First-principles data

DFT (r2SCAN) run on BaRhSbO6 [P312] finished: largest spin moment on one atom = 0.998 μB
DFT-LDA run on Cu2FeSiS4 [I-42m, no. 121] (remark: not the ground state) finished: largest spin moment on one atom = 3.096 μB [lab value: Cu2FeSiS4 (Pmn21): ordered moment = 2.9 μB (for Fe, give or take 0.1, at 2 K, by neutron diffraction, on a powder)]